{"formula": "cubic BaSe", "sg": "Fm-3m", "case": "on the lattice of SrSe", "xc": "PBE", "mean distance to the nearest neighbour [Å]": 3.148, "mean distance from the Ba site to its 6 nearest neighbours [Å]": 3.148}
{"formula": "tetragonal YInN2", "sg": "P4/nmm", "xc": "r2SCAN", "hole mass (harmonic mean over directions) [m_e]": 0.708}
{"formula": "tetragonal SrBaTi2O6", "sg": "P4/mmm", "case": "on the lattice of SrBaHf2O6", "xc": "HSE06", "computed smallest direct gap [eV]": 2.869, "lab value": "SrBaTi2O6 (alloy, Pm-3m): smallest direct gap 3.96 eV (film, optical transmittance)"}
{"formula": "tetragonal Na2HgO2", "sg": "I4/mmm", "case": "+2.4% biaxial strain in the (001) plane, other dimensions held", "xc": "WC", "remark": "doubtful", "hole mass (harmonic mean over directions) [m_e]": 2.070}
{"formula": "tetragonal Ca3BiVO7", "sg": "I4mm", "xc": "LDA", "density of states within about 0.4 eV of the Fermi level [states/eV per atom]": 0.251, "spin polarisation near the Fermi level [%]": 53.69, "largest spin moment on one atom [μB]": 0.744}
{"formula": "orthorhombic PtNiSi2", "sg": "Pmc21", "xc": "PBEsol", "density of states within about 0.2 eV of the Fermi level [states/eV per atom]": 0.231}
{"formula": "1T-TiSe2", "sg": "P-3m1", "xc": "PBE+D3(BJ)", "volume [Å³/atom]": 20.5, "lab value": "volume 21.60 Å³/atom (diffraction)"}
{"formula": "Heusler Co2MnSi", "sg": "Fm-3m", "case": "+6.75% shear strain between [110] and [001]", "xc": "r2SCAN", "computed band gap [eV]": 0.00, "lab value": "unstrained Co2MnSi (full-Heusler, Fm-3m): band gap 0 eV (metallic, no gap)"}